Benchmark for Ag5BiO4 (P21/c)

Volume. Calculations give 17.05 Å³/atom with HSE06 and 16.48 Å³/atom with r2SCAN. Measurements give 16.38 Å³/atom (diffraction).